Computed values

We ran r2SCAN+U on NiTi11O24 (Pmma) and found that its energy of formation is -3.06 eV/atom. We ran DFT (r2SCAN) on Ti4Ta2AuC4Cl3 (C2/m) and found that its energy of formation is -1.15 eV/atom. When CoNi5Cu5ZnH6 (Pmmm) is calculated with DFT (r2SCAN), the energy of formation is 0.00 eV/atom. We ran DFT (r2SCAN) on Ti3O (Pmma) and found that its energy of formation is -1.53 eV/atom. When NaCaAlTeO6 (P21) is calculated with r2SCAN+rVV10, the shear modulus is 104 GPa and the Young's modulus is 259 GPa. When Ca3BiI3 (I4132) is calculated with r2SCAN+rVV10, the volume is 36.9 Å³/atom. When CsBiTe2 (P-3m1) is calculated with r2SCAN+rVV10, the volume is 40.6 Å³/atom. We ran DFT (r2SCAN) on Ni2Pt (C2/m) and found that its energy of formation is -0.08 eV/atom. When copper aluminum dioxide (CuAlO2) (I-4m2) is calculated with DFT (r2SCAN), the bulk modulus is 133 GPa. As measured, CuAlO2 (R-3m) has a bulk modulus of 200 GPa (high-pressure X-ray diffraction). We ran DFT (r2SCAN) on La12TiPd12Sn11 (Amm2) and found that its density is 8.25 g/cm³, its energy above competing phases is 25 meV/atom, its cohesive energy is 4.74 eV/atom and its states at Fermi level is 0.32 per eV per atom. We ran r2SCAN+rVV10 on a (001)-oriented surface of bismuth diselenide (BiSe2) (C2/m) and found that its semilocal electron affinity is 4.10 eV and its semilocal ionisation energy is 4.95 eV. We ran HSEsol on Pb7Al16CrSe16S16 (P2) and found that its density is 4.61 g/cm³. When a (10-2)-oriented surface of Ra6AgS5 (P21/m) is calculated with r2SCAN+rVV10, the work function is 2.00 eV. When Ga3Ge2As3 (I213) is calculated with r2SCAN+rVV10, the energy of formation is -0.25 eV/atom. We ran r2SCAN+rVV10 on Mg2SiSb2Te (I-4m2) and found that its energy of formation is -0.34 eV/atom. We ran DFT (r2SCAN) on the (112) surface of V5B6 (I41/amd) and found that its work function is 4.63 eV.